formula & symmetry & method & result & experiment \\
\hline
iron(II) chromite & Fd$\bar{3}$m, cubic & AM05 & isotropic shear modulus 59.4 GPa; isotropic Young's modulus 161 GPa; isotropic Poisson's ratio 0.358; elastic constant C11 257 GPa; elastic constant C12 156 GPa; elastic constant C13 156 GPa & shear modulus = 104.9 GPa (chromite, spinel, single crystal, 298 K), C11 = 322.5 GPa (chromite, single crystal, 298 K), C12 = 144 GPa (chromite, spinel, single crystal, 298 K) \\
ferroelectric sodium nitrite & - & rVV10 & isotropic shear modulus 12.2 GPa; isotropic Young's modulus 32.5 GPa; isotropic Poisson's ratio 0.329; elastic constant C11 38.2 GPa; elastic constant C12 26.9 GPa; elastic constant C13 12.4 GPa & - \\
rhombohedral vanadium trioxide & - & r2SCAN meta-GGA & isotropic shear modulus 90.9 GPa; isotropic Young's modulus 237 GPa; isotropic Poisson's ratio 0.301; elastic constant C11 301 GPa; elastic constant C12 116 GPa; elastic constant C13 153 GPa & shear modulus = 81.2 GPa (α-Al2O3 type (trigonal), single crystal, 298 K, Hill average, ultrasonic pulse), Poisson's ratio = 0.294 (α-Al2O3 type (trigonal), single crystal, 298 K, Hill average, ultrasonic pulse), C11 = 265 GPa (high-temperature metallic phase, 298 K), C12 = 71.5 GPa (high-temperature metallic phase, 298 K), C13 = 150 GPa (high-temperature metallic phase, 273 K) \\
cubic perovskite KMnF3 & Pm-3m & BLYP & isotropic shear modulus 24.9 GPa; isotropic Young's modulus 65.1 GPa; isotropic Poisson's ratio 0.308; elastic constant C11 94.0 GPa; elastic constant C12 37.6 GPa; elastic constant C13 37.6 GPa & shear modulus = 32.5 GPa (VRH average of elastic constants of Aleksandrov et al.), Poisson's ratio = 0.294 (perovskite, single crystal, 298 K, Hill average of single-crystal constants, ultrasonic pulse), C11 = 114.6 GPa (cubic, single crystal, Brillouin scattering), C12 = 40.5 GPa (perovskite, single crystal, 298 K, Brillouin light scattering) \\
zinc-blende gallium(III) phosphide & - & optB88-vdW & isotropic shear modulus 50.7 GPa; isotropic Young's modulus 124 GPa; isotropic Poisson's ratio 0.227; elastic constant C11 124 GPa; elastic constant C12 52.2 GPa; elastic constant C13 52.2 GPa & shear modulus = 56.5 GPa, Young's modulus = 140 GPa, Poisson's ratio = 0.31 (single crystal), C11 = 141.2 GPa (single crystal, 300 K), C12 = 62.03 GPa (zinc blende, 300 K) \\
Bi$_5$Ti$_3$Cs & P6/mmm, hexagonal & rev-vdW-DF2 & isotropic shear modulus 16.8 GPa; isotropic Young's modulus 42.4 GPa; isotropic Poisson's ratio 0.258; elastic constant C11 85.7 GPa; elastic constant C12 36.4 GPa; elastic constant C13 14.2 GPa & - \\
Zn$_2$Ca & Imma, orthorhombic & PBE+D3 & isotropic shear modulus 26.9 GPa; isotropic Young's modulus 68.7 GPa; isotropic Poisson's ratio 0.276; elastic constant C11 116 GPa; elastic constant C12 14.8 GPa; elastic constant C13 35.5 GPa & - \\
MAX-phase chromium aluminum carbide & - & HSEsol & isotropic shear modulus 125 GPa; isotropic Young's modulus 279 GPa; isotropic Poisson's ratio 0.114; elastic constant C11 293 GPa; elastic constant C12 40.6 GPa; elastic constant C13 39.3 GPa & shear modulus = 116 GPa (211 MAX phase), Young's modulus = 299 GPa (polycrystal, parallel to compaction direction, sample density 4.95 g/cm3), Poisson's ratio = 0.2 \\
Ca4GdO(BO3)3 & Cm & PBE+D3 & isotropic shear modulus 41.8 GPa; isotropic Young's modulus 110 GPa; isotropic Poisson's ratio 0.321; elastic constant C11 166 GPa; elastic constant C12 66.1 GPa; elastic constant C13 80.9 GPa & - \\
Ba & Im-3m & PBE+D3 & isotropic shear modulus 6.16 GPa; isotropic Young's modulus 15.1 GPa; isotropic Poisson's ratio 0.223; elastic constant C11 12.4 GPa; elastic constant C12 7.4 GPa; elastic constant C13 7.4 GPa & shear modulus = 4.91 GPa, Young's modulus = 12.4 GPa (bcc), Poisson's ratio = 0.28 (A2, 298 K), C11 = 12.6 GPa (single crystal), C12 = 8 GPa (single crystal) \\
perovskite neodymium scandate & - & revPBE & isotropic shear modulus 77.5 GPa; isotropic Young's modulus 198 GPa; isotropic Poisson's ratio 0.278; elastic constant C11 260 GPa; elastic constant C12 101 GPa; elastic constant C13 108 GPa & - \\
rock-salt lanthanum monosulfide & - & r2SCAN meta-GGA & isotropic shear modulus 41.4 GPa; elastic constant C12 26.7 GPa; elastic constant C13 26.7 GPa & - \\
zirconium disilicide & Cmcm, orthorhombic & rVV10 & isotropic shear modulus 91.5 GPa; isotropic Young's modulus 219 GPa; isotropic Poisson's ratio 0.197; elastic constant C11 224 GPa; elastic constant C12 72.4 GPa; elastic constant C13 81.1 GPa & Young's modulus = 262.82 GPa (293 K), Poisson's ratio = 0.22 \\
K2Zn(CN)4 & Fd-3m & vdW-DF3-opt2 & isotropic shear modulus 3.73 GPa; isotropic Young's modulus 10.5 GPa; isotropic Poisson's ratio 0.412; elastic constant C11 27.0 GPa; elastic constant C12 16.3 GPa; elastic constant C13 16.3 GPa & - \\
TbIG (terbium iron garnet) & - & DFT (PBE) & isotropic shear modulus 66.6 GPa; isotropic Young's modulus 174 GPa; isotropic Poisson's ratio 0.304; elastic constant C11 236 GPa; elastic constant C12 103 GPa; elastic constant C13 103 GPa & - \\
calcite CaCO3 & R-3c & vdW-DF-cx & isotropic shear modulus 32.5 GPa; isotropic Young's modulus 85.7 GPa; isotropic Poisson's ratio 0.319; elastic constant C11 154 GPa; elastic constant C12 62.3 GPa; elastic constant C13 57.2 GPa & shear modulus = 31.8 GPa, Young's modulus = 84 GPa (calcite, polycrystal, quasi-isotropic average), Poisson's ratio = 0.317 (calcite, 298 K, Hill average from measured single-crystal stiffnesses, ultrasonic pulse), C11 = 137.1 GPa (calcite, single crystal), C12 = 55.78 GPa (calcite, single crystal, 300 K), C13 = 53.4 GPa (calcite, single crystal, 298 K) \\